First-principles data

- Li2O (space group Fm-3m), Cd substituting for Li, 3.85% Cd: r²SCAN (remark: doubtful: the cells may differ in a second way, such as a distortion that only some of them made, so their differences needn't come from the stated change) avg. dopant–NN distance (4 neighbors) 2.324 Å
- ordered NbW₀.₂₅Mo₀.₇₅ (space group #123), Mn_Mo defect (site 1 of 2), 1 in 12: HSE06 DOS near EF (about ±0.4 eV) 0.569 states/eV per atom
- D03 Cu₃Al, Cd_Al defect, 1 in 8: HSE06 DOS near EF (about ±0.4 eV) 0.218 states/eV per atom
- Tl₃BS₃ (space group #11), As_S defect (site 2 of 2), 1 in 12: LDA (remark: doubtful: it includes the strain energy of another functional's geometry) substitution energy 2.42 eV
- SrNb₆Sn₆ (space group #191), neutral Vac_Sn defect (site 1 of 3), 26-atom cell, from the pure elements: r²SCAN-L (remark: doubtful: it includes the strain energy of another functional's geometry) formation energy E_f 3.49 eV
- BiTaO₄ (bismuth orthotantalate) (space group #2), As_Ta defect (site 2 of 2), 25% As: HSE12s computed largest energy gap near the Fermi level 4.595 eV, computed energy gap between occupied and unoccupied states 4.595 eV [expt.: undoped BiTaO4 (P-1): band gap = 2.77 eV (powder, UV-visible diffuse reflectance)]
- Y₆CSe₃S₂ (100) surface (space group #12), 9.5 Å film: r²SCAN specific surface energy 1.23 J m⁻²
- Ca₂Zn₇In (space group #21), Li_Zn defect (site 3 of 5), 1 in 21: r²SCAN+D3(BJ) DOS near EF (about ±0.4 eV) 0.411 states/eV per atom
- Ni₈Sb (101) surface (space group #139), 12.9 Å film: PET-OMat-S (machine-learned potential) specific surface energy 1.96 J m⁻²
- ScIn₄GaN₆ (space group #143), Pb_In defect (site 1 of 2), 1 in 12: r²SCAN substitution energy 2.29 eV
- Tl₂PdBr₄ (space group #123), neutral Br_Pd defect, 28-atom cell, from the pure elements: SG4 formation energy E_f 1.47 eV
- 1T-calcium diiodide, 2D slab, 1 layer: HSE06+D3 computed electronic band gap 5.07 eV [expt.: bulk CaI2 (P-3m1): band gap = 6.0 eV]
- ordered CdS₀.₂Te₀.₈ (space group #119), neutral Vac_Cd defect (site 2 of 3), 30-atom cell, from the pure elements: HSE06 (remark: doubtful: it includes the strain energy of another functional's geometry) formation energy E_f 3.63 eV
- La₂Pt₃AgGe₄ (space group #21), Ga_Ge defect (site 3 of 3), 1 in 12: SevenNet-l3i5 (machine-learned potential) substitution energy 0.03 eV
- Cd2SnBr6 (space group C2/m): SOGGA directionally averaged hole effective mass (harmonic mean) 1.367 m₀
- HfZr₅Al₆ (space group #12), middle pair: r²SCAN+SOC (remark: doubtful: it includes the strain energy of another functional's geometry) pair binding energy (negative = bound) -0.007 eV
- BiInTe3 (space group P21/m): rVV10 cell volume per atom 40.2 Å³/atom
- CaLaAl2Si2 (space group P-3m1), neutral Ca interstitial, 24-atom cell: PBEsol DOS near EF (about ±0.4 eV) 0.418 states/eV per atom
- Al₅Se₈ (space group #216): PBEsol+D3 (remark: doubtful: it includes the strain energy of another functional's geometry) formation energy from the elements -0.77 eV/atom
- LaPdSi (space group #194): HSE12s DOS near EF (about ±0.2 eV) 0.555 states/eV per atom
- YZnSn₂ (space group #129): r²SCAN+SOC computed electronic band gap 0.00 eV
- Ni₄AuS₈ (space group #216), Fe_Au defect, 1 in 4: PBEsol substitution energy -1.59 eV
- Ca2Mg6Y (space group P6/mmm), neutral Mg vacancy, 27-atom cell, from the pure elements: PBEsol formation energy E_f 1.11 eV
- CaMoO₄ (calcium molybdenum oxide) (space group #141), (110) facet, 7.8 Å film: PBEsol ionization potential 7.66 eV